Computed values

compound & space group & system & measured & method & atomic volume [Å³/atom] \\
\hline
Sn3Pb4Si3 & Cm, #8 & - & - & DFT-PBEsol & 31.7 \\
NaLiFe2P2 & P4mm, #99 & (001) in-plane biaxial strain of -0.5% & - & PET-MAD-S 1.6 (machine-learned potential) & 15.0 \\
Cs2CuScCl6 & P-3m1, #164 & (11-20) in-plane biaxial strain of -1.5% & - & DFT-PBEsol & 26.3 \\
3R-WS2 & R3m & - & volume = 17.74 Å³/atom (diffraction) & r²SCAN+rVV10 & 18.1 \\